Simulation summary

SrPbHfTiO6 (space group Pmmm), biaxially strained by +3% in the (001) plane by MS2 -> computed minimum direct energy gap 2.521 eV
GaAl2N3 (space group Pm), ε = +1% along [010], all other strain components zero by HSE06@PBE -> computed band gap 4.24 eV; vs measured: GaAl2N3 (alloy, P63mc): band gap = 4.87 eV (film, optical transmittance and reflectance)